First-principles data

DFT-HSE06 predicts that trigonal selenium has a lattice constant a of 4.849 Å and a lattice constant c of 4.885 Å. When it is measured, a = 4.364, c = 4.959 Å (grey, hexagonal (A8), 293 K). PBE0 predicts that Br5 Pb2 Rb1 (space group I4/mcm, tetragonal) has a lattice constant a of 8.503 Å and a lattice constant c of 15.238 Å. Measurements on Br5 Pb2 Rb1 (I4/mcm) find a = 8.445, c = 14.593 Å (tetragonal (NH4)Pb2Br5 type, 300 K, synchrotron X-ray powder diffraction). OFR2 predicts that bismuth thiophosphate (BiPS4) (space group Ibca, orthorhombic) has a lattice constant a of 11.042 Å, a lattice constant b of 10.621 Å and a lattice constant c of 19.404 Å. In the lab, BiPS4 (Ibca) shows a = 10.601, b = 11.112, c = 19.661 Å (diffraction, on the paper's own axes). RPBE gives Bi2 Pb3 S6 (space group Cmcm, orthorhombic) (remark: it relaxed far from the starting structure) a lattice constant a of 4.187 Å, a lattice constant b of 13.942 Å and a lattice constant c of 21.210 Å. Experiment gives Bi2 Pb3 S6 (Cmcm) a = 4.09, b = 13.58, c = 20.51 Å (diffraction, on the paper's own axes). RPBE predicts that W (space group Im-3m) has a lattice constant a of 3.197 Å. As measured, it has a = 3.165 Å (bcc, 298 K). r2SCANh gives indium (In) (space group I4/mmm, tetragonal) a lattice constant a of 3.279 Å and a lattice constant c of 4.849 Å. As measured, it has a = 3.25, c = 4.95 Å (tetragonal, 298 K). optB86b-vdW gives tetragonal CsAuBr3 perovskite (space group I4/mmm, tetragonal) a lattice constant a of 7.700 Å and a lattice constant c of 11.308 Å. In experiments on it, a = 7.787 Å (tetragonal distorted perovskite, single crystal, 298 K, single-crystal X-ray diffraction). rev-vdW-DF2 gives Na3WO4Cl (space group P4/nmm) a lattice constant a of 7.511 Å and a lattice constant c of 5.334 Å. Experiment gives it a = 7.518, c = 5.36 Å (293 K, diffraction).